Task: estimate the PBEsol+U result for CuF2 (P42/mnm).
Answer: density of states within about 0.2 eV of the Fermi energy 0.548 states/eV per atom

Task: estimate the LDA result for the indium selenide In6Se7 (P21/m, monoclinic) (under 2 GPa pressure).
Answer: V/N 24 A^3/atom
Experimentally, In6Se7 (P21) at ambient pressure has a volume of 25.55 Å³/atom (diffraction).

Task: estimate the PBE+D3(BJ) result for CuBiAsCl (R3m, rhombohedral) (under 4 GPa pressure).
Answer: V/N 24 A^3/atom

Q: What does GW (G0W0@PBE) give for indium(I) chloride (Pm-3m, cubic)?
A: The calculated band gap E_g is 2.1 eV.

Q: What does LAK give for NdFeO3 (Pm-3m) (at 20 GPa) (remark: not the ground state)?
A: The net spin moment is 1.4 μB/atom.

Q: What does SevenNet-0 (machine-learned potential) give for the tungsten molybdenum chromium nitride W2MoCrN4 (P3m1, trigonal)?
A: The single-crystal elastic constant C11 is 427.4 GPa, the single-crystal elastic constant C12 is 296.1 GPa, the single-crystal elastic constant C13 is 238.8 GPa, the single-crystal elastic constant C33 is 735.7 GPa and the single-crystal elastic constant C44 is -22.84 GPa.

Q: What does rev-vdW-DF2 give for MoSeTe (P-6m2) (P-6m2 order with 7% unlike pairs)?
A: The V/N is 23 A^3/atom.

Task: estimate the GGA-PBEsol result for AlCu intermetallic (Pm-3m, cubic) (initially P4/mmm).
Answer: density 5.808 g/cm³, mean nearest-neighbour distance 2.562 angstrom, a-axis lattice constant 2.958 angstrom and shortest interatomic distance involving Cu 2.562 angstrom
Experiment gives AlCu (body-centered orthorhombic) a density of 5.13 g/cm³.